Calculated properties

Within DFT (PBEsol), Hg$_{3}$Zn$_{5}$S$_{7}$Se (P3m1, no. 156) is found to have a volume of 21.8 Å³/atom.

TiPtAl$_{2}$ (P4/mmm, no. 123) was studied in DFT-LDA, where its volume equals 14.7 Å³/atom.

Al$_{4}$BNSb$_{4}$ (R3m, no. 160) was studied in mBEEF, where its volume equals 22.9 Å³/atom.

Within HISS, LaPtSn2Si (I4mm) is found to have a volume of 22.5 Å³/atom.

Within HSE06 hybrid DFT, TiZr$_{3}$Nb$_{2}$N$_{6}$ (P$\bar{6}$m2, no. 187) is found to have a volume of 10.9 Å³/atom.

TiSi$_{5}$C$_{6}$ (R3, no. 146) was studied in DFT (PBEsol), where its volume equals 10.7 Å³/atom.

Within SG4, La$_{3}$SnC (I4mm, no. 107) is found to have a volume of 27.4 Å³/atom.

InTlBi$_{2}$ (I$\bar{4}$2d, no. 122) was studied in HSE06 hybrid DFT, where its volume equals 39.6 Å³/atom.

InGa$_{3}$NAs$_{3}$ (Pm, no. 6) (biaxial ε$_{∥}$ = +3%, (010) plane) was studied in r²SCAN+D3(BJ), where its volume equals 21.2 Å³/atom.

Within LAK, Ba$_{2}$ScFeO$_{6}$ (Fm$\bar{3}$m, no. 225) (remark: not the ground state) is found to have a volume of 13.2 Å³/atom.

AlB$_{2}$N$_{3}$ (Cm, no. 8) (at 8 gigapascals) was studied in rev-vdW-DF2, where its volume equals 8.3 Å³/atom.

Mo$_{6}$ZnSi (Pm$\bar{3}$, no. 200) was studied in DFT (PBEsol), where its volume equals 14.5 Å³/atom.

Within vdW-DF2, RuRh$_{3}$ (Pmmm, no. 47) is found to have a volume of 15.3 Å³/atom.

ordered Cd$_{0.5}$Zn$_{0.5}$S (P$\bar{4}$m2, no. 115) (at 1.5 gigapascals) was studied in r2SCAN meta-GGA, where its volume equals 21.9 Å³/atom.

Within DFT (PBEsol), LiBr2 (P-1) is found to have a volume of 27.7 Å³/atom.

Within HSE06 hybrid DFT, BAl$_{3}$P$_{3}$Sb (P3m1, no. 156) is found to have a volume of 20.2 Å³/atom.

VGa (Cmmm) was studied in vdW-DF-cx, where its volume equals 13.8 Å³/atom.

Within HSE06+D3(BJ), W$_{2}$SnS$_{3}$Se$_{3}$ (Cm, no. 8) (biaxial ε$_{∥}$ = -1.6%, (001) plane) is found to have a volume of 19.1 Å³/atom.

Sc$_{2}$NiAl (Pmm2, no. 25) was studied in r2SCAN meta-GGA, where its volume equals 17.7 Å³/atom.

Ag$_{2}$Cu$_{2}$TiTe$_{4}$ (I$\bar{4}$2m, no. 121) was studied in r²SCAN+rVV10, where its volume equals 26.1 Å³/atom.

CdPb₃SSeTe₂ (Cm) was studied in PET-MAD-S 1.6 (machine-learned potential), where its volume equals 32.1 Å³/atom.

In the lab, unstrained WAlO4 (C2/m) shows a volume of 9.78 Å³/atom (diffraction). WAlO$_{4}$ (Cmmm, no. 65) (biaxial ε$_{∥}$ = +2%, (001) plane) was studied in HSE06 hybrid DFT, where its volume equals 10.1 Å³/atom.

Within vdW-DF3-opt2, Ca2Al3 (Fdd2) is found to have a volume of 24.1 Å³/atom.

Within rev-vdW-DF2, Ta$_{2}$NbIr (Fm$\bar{3}$m, no. 225) is found to have a volume of 16.7 Å³/atom.

Within DFT (PBEsol), NaAlSe$_{2}$ (C2/c, no. 15) is found to have a volume of 24.1 Å³/atom.

Within PET-OMat-S (machine-learned potential), MnCoNi$_{10}$ (C2/m, no. 12) is found to have a volume of 10.9 Å³/atom.

Within DFT (PBEsol), Ta$_{2}$TiNi$_{6}$Al$_{3}$ (Immm, no. 71) is found to have a volume of 12.8 Å³/atom.

Within r2SCAN meta-GGA, Ba$_{3}$B$_{2}$Hf$_{3}$O$_{12}$ (P$\bar{6}$2m, no. 189) is found to have a volume of 14.3 Å³/atom.

Within PET-OMAD-S (machine-learned potential), V$_{5}$Mo (P$\bar{3}$m1, no. 164) (biaxial ε$_{∥}$ = +1.2%, (0001) plane) is found to have a volume of 13.4 Å³/atom.

In experiments on ZrPtGe (Pnma), the volume is 16.91 Å³/atom (295 K, diffraction). Within r²SCAN+rVV10, ZrPtGe (P63mc) is found to have a volume of 17.9 Å³/atom.

Within vdW-DF3-opt1, BaC$_{2}$ (C2/m, no. 12) is found to have a volume of 22.6 Å³/atom.

Within PET-OMat-S (machine-learned potential), Cu$_{4}$SnSiS$_{6}$ (Cm, no. 8) (biaxial ε$_{∥}$ = -1.2%, (001) plane) is found to have a volume of 18.8 Å³/atom.